Calculated properties

We ran WC on rock salt ScN (+1.2% isotropic strain within the (001) plane) and found that its cell volume per atom is 11.4 Å3/atom. Experimentally, unstrained ScN (Fm-3m) has a volume of 10.94 Å³/atom (diffraction).

When AgAuO (Cmme) (+1.6% uniaxial strain along [100]) is calculated with DFT (PBEsol), the cell volume per atom is 17.1 Å3/atom.

We ran DFT (r2SCAN) on Pb2Sn2TeSSe2 (P4/mmm) (+1.5% isotropic strain within the (100) plane) and found that its cell volume per atom is 29.7 Å3/atom.

We ran PET-OMAD-S (machine-learned potential) on MgCu2VO4 (P-6m2) (-0.5% biaxial strain in the (0001) plane) and found that its cell volume per atom is 11.0 Å3/atom.

We ran SevenNet-l3i5+D3(BJ) (machine-learned potential) on 3R-WS2 (R3m) and found that its cell volume per atom is 17.3 Å3/atom. Experimentally, it has a volume of 17.74 Å³/atom (diffraction).

We ran DFT (PBEsol) on NbTi3Si3Ge (Pm) and found that its cell volume per atom is 14.8 Å3/atom.

We ran PET-OMat-S (machine-learned potential) on InBAsSb (R3m) (under 1 GPa) and found that its cell volume per atom is 21.5 Å3/atom.

When GeZrO4 (Cmmm) is calculated with DFT (r2SCAN), the cell volume per atom is 11.1 Å3/atom. When GeZrO4 (I41/a) is measured, the volume is 10.41 Å³/atom (diffraction).

We ran MACE-MPA-0+D3(BJ) (machine-learned potential) on Ga2Al2GeO8 (C2/m) (-1% uniaxial strain along [001]) and found that its cell volume per atom is 10.4 Å3/atom.

When cubic KNbO3 is calculated with LAK, the cell volume per atom is 13.3 Å3/atom. Measurements on KNbO3 (P4mm) find a volume of 12.98 Å³/atom (diffraction).

We ran DFT (PBE) on Si-II (+4.5% strain applied along the [110] axis) and found that its cell volume per atom is 15.5 Å3/atom. Experiment gives unstrained Si (Fd-3m) a volume of 20.02 Å³/atom (298 K, diffraction).

We ran SevenNet-0 (machine-learned potential) on B2 CsCl (-1% isotropic strain within the (111) plane) and found that its cell volume per atom is 37.0 Å3/atom. Measurements on unstrained CsCl (Pm-3m) find a volume of 34.84 Å³/atom (diffraction).

When MgNb2O6 (P-42_1m) is calculated with MACE-MPA-0 (machine-learned potential), the cell volume per atom is 12.1 Å3/atom. Measurements on MgNb2O6 (Pbcn) find a volume of 11.31 Å³/atom (diffraction).

When InGa3Se3S (P3m1) (+3% strain applied along the [1-100] axis) is calculated with PBE+D3(BJ), the cell volume per atom is 25.1 Å3/atom.

We ran PET-MAD-S 1.6 (machine-learned potential) on MgY2GeS6 (P-6m2) (at 8 GPa) and found that its cell volume per atom is 21.2 Å3/atom.

When PbZn5S3Se3 (Cm) is calculated with DFT (LDA), the cell volume per atom is 22.1 Å3/atom.